## Mg4HfZrFe2Rh8 (space group I4/mmm)
MS-B86bl results
net magnetization: 0.54 μ_B/atom

## Ta2Re2STe7 (space group P3m1), on the lattice of V2Re2STe7
DFT-HSE06 results
net magnetization: 0.14 μ_B/atom

## Fe2WCSn (space group P4/mmm), +1% equibiaxial strain in (001)
DFT (LDA) results
net magnetization: 0.62 μ_B/atom

## NbMn2Ga (space group Fm-3m)
r²SCAN+rVV10 results
net magnetization: 1.37 μ_B/atom

## Fe2ZnSi (space group P4/mmm)
vdW-DF2 results
net magnetization: 0.34 μ_B/atom

## TaW6Co (space group P4/mmm), on the lattice of TaW6Mo
optB88-vdW+SOC results
net magnetization: 0.22 μ_B/atom

## trippkeite CuAs2O4
r²SCAN+D3(BJ) results
net magnetization: 0.14 μ_B/atom
experimental value: net moment = 0.15 μB/atom (at 1.85 K, by SQUID magnetometry, on randomly oriented crystals)

## CrPd4Au3 (space group I4/mmm)
DFT-r2SCAN results
net magnetization: 0.47 μ_B/atom

## CuMoO4-III (space group P-1), +2% biaxial strain in the (001) plane
vdW-DF-cx+U results
net magnetization: 0.17 μ_B/atom

## BaIrGeO6 (space group P312)
DFT (LDA) results
net magnetization: 0.00 μ_B/atom

## Y2Co6Al3B (space group P-6m2)
MVS results
remark: doubtful
net magnetization: 0.30 μ_B/atom

## PdCo2RhO6 (space group R3), R3-type order, 100% pairs of dissimilar atoms
SOGGA11 results
net magnetization: 0.10 μ_B/atom

## Co3Ni (space group R-3m), +3% equibiaxial strain in (0001)
DFT-PBEsol results
net magnetization: 1.43 μ_B/atom

## Ni5Cu (space group P-6m2)
optB88-vdW results
net magnetization: 0.44 μ_B/atom

## TiMoS2Te2 (space group P-6m2), same cell size and shape as HfMoS2Te2
DFT-HSE06 results
net magnetization: 0.01 μ_B/atom

## FeN (space group I4/mmm)
DFT-r2SCAN results
net magnetization: 0.00 μ_B/atom

## TaNb2Cr2N5 (space group Imm2)
HISS results
net magnetization: 0.49 μ_B/atom

## CrCo3Sb4 (space group P-3m1), spin-parallel state
DFT-PBEsol results
net magnetization: 0.39 μ_B/atom

## Ni3Ag (space group Pm-3m)
DFT-r2SCAN results
net magnetization: 0.43 μ_B/atom

## Ba2CuFeO3S (space group P4/nmm), same cell size and shape as Sr2CuFeO3S
DFT-HSE06 results
net magnetization: 0.62 μ_B/atom

## Heusler NbCo2Al (space group Fm-3m), at 4 GPa
DFT (LDA) results
net magnetization: 0.42 μ_B/atom
experimental value: NbCo2Al (L2_1, Fm-3m) at ambient pressure: saturation moment per atom = 0.338 μB

## BiFeO3 (space group R3m)
MS-B86bl results
net magnetization: 1.00 μ_B/atom
experimental value: BiFeO3 (perovskite): saturation moment per atom = 0.01 μB (in a saturating field, 5 K, weak ferromagnetism of canted antiferromagnet, epitaxial film, SQUID magnetometry)

## TlUF6 (space group R-3)
PBEsol+SOC results
net magnetization: 0.10 μ_B/atom

## NbCo4Ti5 (space group P4/mmm), at 3 GPa
DFT-r2SCAN results
remark: doubtful
net magnetization: 0.33 μ_B/atom